How well do first-principles methods describe NiAs-type CrSb?

### Debye temperature
| source | value | notes |
|---|---|---|
| r²SCAN | 319 K | calculated |
| measured | 318 K | single crystal, calorimetric, T^3 term of low-temperature specific heat |

### Resistivity at 300 K
| source | value | notes |
|---|---|---|
| GGA-PBEsol | 35 μΩ cm | calculated |
| measured | 57 μΩ cm | 300 K |

### Formation energy
| source | value | notes |
|---|---|---|
| r2SCANh | -0.205 eV/atom | calculated |
| r2SCAN+rVV10 | -0.148 eV/atom | calculated |
| GGA-PBE | 0.104 eV/atom | calculated |
| SevenNet-l3i5 (machine-learned potential) | 0.048 eV/atom | calculated |
| r²SCAN | -0.147 eV/atom | calculated |
| PET-OMat-S (machine-learned potential) | 0.107 eV/atom | calculated |
| GGA-PBEsol | 0.146 eV/atom | calculated |
| LDA | 0.193 eV/atom | calculated |
| MACE-MPA-0 (machine-learned potential) | 0.091 eV/atom | calculated |
| measured | -6 kJ/mol, or -0.031 eV per atom | formation enthalpy, give or take 0.028, at 298 K, by direct synthesis calorimetry |
| measured | -5.999 kJ/mol, or -0.03109 eV/atom | formation enthalpy, powder, 298 K, high-temperature direct synthesis calorimetry |